| crystal | symmetry | case | theory | calculated minimum direct band gap [eV] | measured |
|---|---|---|---|---|---|
| Sc2Sb2SeS2Te3 | - | sheet | HSEsol | 1.802 | - |
| KTaO3 (KTO) | Pm-3m, #221 | -0.8% biaxial strain in the (001) plane | rSCAN | 2.886 | unstrained KTaO3 (Pm-3m): smallest direct gap = 4.15 eV (295 K, spectroscopic ellipsometry) |
| SrZrO2S | P4/mmm, #123 | - | r²SCANh | 3.582 | - |
| K2PdC2 | P-3m1, #164 | - | GGA-PBE | 1.321 | smallest direct gap = 2.55 eV (powder, diffuse reflectance) |
| Tl2SnPbI6 | P4/mmm | - | GGA-PBE | 0.608 | - |
| cubic LAO | - | +3% uniaxial strain along [110] | HSE06@PBE | 4.975 | unstrained LaAlO3 (perovskite, R-3c): band gap = 5.6 eV |
| Si6Ge5C | Cm, #8 | - | GFN1-xTB (tight binding) | 0.157 | - |
| alpha-quartz SiO2 | P3121 | - | GW (G0W0 from PBEsol) | 9.070 | SiO2 (P42/mnm): optical gap = 8.75 eV (single crystal, 290 K, optical absorption threshold) |
| TaOBrI | - | sheet | GGA-PBEsol | 0.911 | - |
| Si2COS | Cc, #9 | -1.6% uniaxial strain along [010] | WC | 2.769 | - |
| KBa4Sb3O | I4/mcm, #140 | - | HSEsol | 1.649 | - |
| GaAlN2 | Cm | +0.5% uniaxial strain along [010] | HSE06@PBE | 4.278 | - |
| Cd5Pb3Te8 | Cm, #8 | on the lattice of Cd5Hg3Te8 | GGA-PBE | 1.050 | - |
| GaNbO4 (gallium niobate) | Cmmm, #65 | +1.5% biaxial strain in the (001) plane, other dimensions held | GGA-PBEsol | 1.512 | - |
| ZrTiO4 (zirconium titanate) | Cmmm, #65 | - | SCAN | 2.704 | ZrTiO4 (alloy, Pbcn): band gap = 3.65 eV (diffuse reflectance at room temperature) |
| Hf2ZrTiO8 | P-42m | -0.75% uniaxial strain along [100] | GGA-PBEsol | 3.406 | - |
| MoO3-II | P21/m | +1.6% uniaxial strain along [010] | HSE06@PBE | 4.198 | MoO3 (orthorhombic alpha-MoO3, Pnma): smallest direct gap = 3.2 eV (nanostructure, diffuse reflectance spectroscopy) |
| cubic BTO | Pm-3m, #221 | -1.2% biaxial strain in the (111) plane | PBE+U | 2.179 | unstrained BaTiO3 (Pm-3m): band gap = 3.41 eV (thermal gap from high-temperature equilibrium conductivity (above 600 C), conductivity minimum vs PO2) |
| HfTiO4 (hafnium titanate) | Pmc21, #26 | -0.75% biaxial strain in the (100) plane | AM05 | 3.030 | - |
| Ge3Si3N8 | C2 | +1.6% biaxial strain in the (001) plane, other dimensions held | PBE+D3(BJ) | 2.797 | - |
| GaS (gallium(II) sulfide) | P63mc, #186 | - | HSE06@PBE | 2.413 | GaS (hexagonal layered, P63/mmc): smallest direct gap = 3.1 eV |
| LiF (lithium fluoride) | Fm-3m, #225 | +1% uniaxial strain along [001] | HSE06@PBE | 10.97 | unstrained LiF (NaCl structure, Fm-3m): band gap = 13.6 eV |
| H2SeO4 | P212121 | -0.5% uniaxial strain along [010] | rev-vdW-DF2 | 3.268 | - |
| MgHg3Zn2S6 | P3m1 | -0.75% uniaxial strain along [0001] | r²SCAN | 0.705 | - |
| HfZrO4 (HZO) | Cmmm, #65 | - | HSE | 5.219 | - |
| CaSnO3 (calcium stannate) | R3m, #160 | at 4 GPa | HSE06@PBE | 4.974 | - |
| Ge2Si | Imma, #74 | +2.25% shear strain between [001] and [100] | r²SCAN | 0.556 | - |
| Al4N3F3 | C2, #5 | - | GW (G0W0 from PBEsol) | 5.071 | - |
| LiBiO3 (lithium bismuthate) | R-3, #148 | - | HSE06@PBE | 2.595 | LiBiO3 (Pccn): optical gap = 1.8 eV (diffuse reflectance) |
| 1T-HfSe2 | P-3m1 | - | HSE | 2.189 | smallest direct gap = 2.02 eV (1T, reflectivity) |
| K3GaTe3 | P21/c, #14 | - | HSE | 2.554 | - |
| CdSSe4 | Pmn21 | - | GGA-PBEsol | 0.705 | - |